Compound; Symmetry; System; Functional; Remark; Calculated direct gap Eg,dir [eV]; measured
wurtzite SiGe; P63mc; -2.4% biaxial strain in the (0001) plane, other dimensions held; GLLB-SC; -; 1.240; -
antifluorite dilithium telluride; Fm-3m; pressure: 1.5 GPa; HSE; -; 4.200; -
ZnSe (zinc monoselenide); -; pressure: 0.5 GPa; GW (G0W0@PBEsol); -; 2.368; ZnSe (zincblende, F-43m) at ambient pressure: band gap = 2.67 eV
PtP2 (platinum diphosphide); Pa-3; fixed NiP2 cell; LDA; -; 1.724; -
NaInSe2; R-3m; +3.6% biaxial strain in the (0001) plane, other dimensions held; HSE06@PBE; -; 1.804; -
fluorite cadmium difluoride; -; +1.5% biaxial strain parallel to (001); GW (G0W0@PBE); -; 6.087; unstrained CdF2 (Fm-3m): smallest direct gap = 8.4 eV
β-Cu2BaS2; -; +1% biaxial strain parallel to (001); AM05; -; 0.262; unstrained Cu2BaS2 (α, Pnma): band gap = 2.3 eV
Ga2AlN3; P-3m1; on the lattice of Sc2AlN3; HSE; -; 3.013; Ga2AlN3 (alloy, P63mc): band gap = 4.09 eV (film, photoluminescence peak)
2H-SiC; P63mc; -0.8% biaxial strain in the (11-20) plane; GW (G0W0@PBEsol); -; 4.939; unstrained SiC (cubic, F-43m): smallest direct gap = 6.0 eV (300 K)
rock-salt calcium monosulfide; -; -; GW (G0W0@PBE); -; 4.976; smallest direct gap = 5.3 eV
rhombohedral germanium(II) selenide; -; -; PBE0; doubtful: the step to a band edge, which was taken from another method's bands, may not hold here; 1.053; GeSe (orthorhombic layered, Pnma): smallest direct gap = 1.21 eV (300 K, photoreflectance)
GaAs (gallium monoarsenide); -; -; HSE06@PBE; -; 1.247; band gap = 1.42 eV (zincblende, 300 K, spectroscopic ellipsometry)
ordered Sn0.5Si0.5O2; I-4; uniaxial [001] strain of -1.2%; GLLB-SC; -; 6.727; -
orthorhombic SiS2; Ibam; +1.2% biaxial strain in the (100) plane; HSE06@PBE; -; 4.183; -
Ca2PI; R-3m; -; GGA-PBEsol; -; 1.758; -
wurtzite zinc monosulfide; P6_3mc; pressure: 4 GPa; HSE; -; 3.777; ZnS (2H, P63mc) at ambient pressure: band gap = 3.91 eV (2 K, gap at Gamma)
antifluorite sodium monosulfide; -; -; GW (G0W0@PBE); -; 4.265; -
magnesium aluminium oxide spinel; Fd-3m; pressure: 3 GPa; HSE06@PBE; -; 7.236; -
ordered Ge0.25Si0.75; P3m1; +0.8% biaxial strain parallel to (0001); AM05; -; 0.507; -
InAlN2; P3m1; -1.6% biaxial strain in the (0001) plane; r²SCAN; -; 1.298; Al0.5In0.5N (alloy, wurtzite, P63mc): optical gap = 2.56 eV (film, sputtered on sapphire, degenerate n-type 10^20-10^21 cm-3, Burstein-Moss shifted)
zinc-blende CdS; F-43m; +2.25% biaxial strain in the (110) plane; GGA-PBEsol; -; 0.840; unstrained CdS (zincblende, F-43m): band gap = 2.37 eV
rutile germanium(IV) oxide; P4_2/mnm; pressure: 6 GPa; HSE06@PBE; -; 3.741; GeO2 (rutile, P42/mnm) at ambient pressure: band gap = 4.6 eV
alpha-anhydrous beryllium sulfate; -; +1.2% biaxial strain parallel to (001); HSE06@PBE; -; 9.133; -
AlAs (aluminium arsenide); -; uniaxial [001] strain of -0.5%; PBE0; -; 3.531; unstrained AlAs (zincblende, F-43m): smallest direct gap = 2.95 eV (300 K)